Computed values

We ran vdW-DF-C09 on trigonal CuNiSb2 (P-3m1, #164) and found that its calculated band gap is 0.00 eV.
When cubic ScIrRhGa (F-43m, #216) is calculated with MACE-MPA-0 (machine-learned potential), the volume is 15.2 Å³ per atom.
When tetragonal SrZn3Al (I4mm, #107) is calculated with r2SCAN+rVV10, the volume is 20.2 Å³ per atom.
We ran HSEsol on orthorhombic CoPt (Pmma, #51) (remark: not the ground state) and found that its magnetic moment is 0.00 μB per atom. Measurements on CoPt (P4/mmm) find a net moment of 1.2 μB/atom.